Simulation summary

DFT-PBEsol run on K2TaNbO6 [Fm-3m] finished: mass density = 5.872 g/cc, ⟨d_NN⟩ = 2.158 Å, unit-cell parameter a = 7.973 Å, mean bond length between the K site and its 3 nearest neighbours = 2.819 Å
DFT (LDA) run on Ga3Te [Fm-3m] finished: mass density = 6.741 g/cc, ⟨d_NN⟩ = 2.998 Å, unit-cell parameter a = 6.923 Å, mean bond length between the Ga site and its 8 nearest neighbours = 2.998 Å
DFT (r2SCAN) run on alpha-aluminum fluoride [R-3c] finished: mass density = 3.259 g/cc, ⟨d_NN⟩ = 1.801 Å, unit-cell parameter a = 4.874 Å, cell length c = 12.48 Å, mean bond length between the Al site and its 6 nearest neighbours = 1.801 Å [experimental value: density = 3.1 g/cm³ (trigonal), a = 4.925, c = 12.448 Å (diffraction)]
DFT-PBE run on VHf2CN2 [P3m1] finished: mass density = 11.29 g/cc, ⟨d_NN⟩ = 2.181 Å, unit-cell parameter a = 3.175 Å, cell length c = 7.548 Å, mean bond length between the V site and its 6 nearest neighbours = 2.178 Å
DFT-PBE run on gadolinium scandate (GdScO3) [P3m1] finished: mass density = 6.394 g/cc, ⟨d_NN⟩ = 2.179 Å, unit-cell parameter a = 3.585 Å, cell length c = 5.836 Å, mean bond length between the Gd site and its 7 nearest neighbours = 2.385 Å [experimental value: GdScO3 (perovskite, Pnma): density = 6.638 g/cm³ (from unit-cell volume)]
DFT-PBEsol run on ordered ZrGe0.5Si0.5S4 [Pmmm] finished: mass density = 3.616 g/cc, ⟨d_NN⟩ = 2.384 Å, unit-cell parameter a = 3.498 Å, unit-cell edge length b = 8.316 Å, cell length c = 8.519 Å, mean distance between the S site and its first-shell neighbors = 2.450 Å
DFT-PBE run on zinc germanium arsenide (ZnGeAs2) [R3m] finished: mass density = 5.032 g/cc, ⟨d_NN⟩ = 2.459 Å, unit-cell parameter a = 4.078 Å, cell length c = 19.79 Å, minimum nearest-neighbour distance for Zn = 2.419 Å [experimental value: ZnGeAs2 (chalcopyrite, I-42d): density = 5.32 g/cm³]
DFT-PBE run on ordered Mg0.25Hg0.75S0.75Se0.25 [R3m] finished: mass density = 6.190 g/cc, ⟨d_NN⟩ = 2.564 Å, unit-cell parameter a = 4.243 Å, cell length c = 41.36 Å, mean bond length between the Hg site and its 4 nearest neighbours = 2.624 Å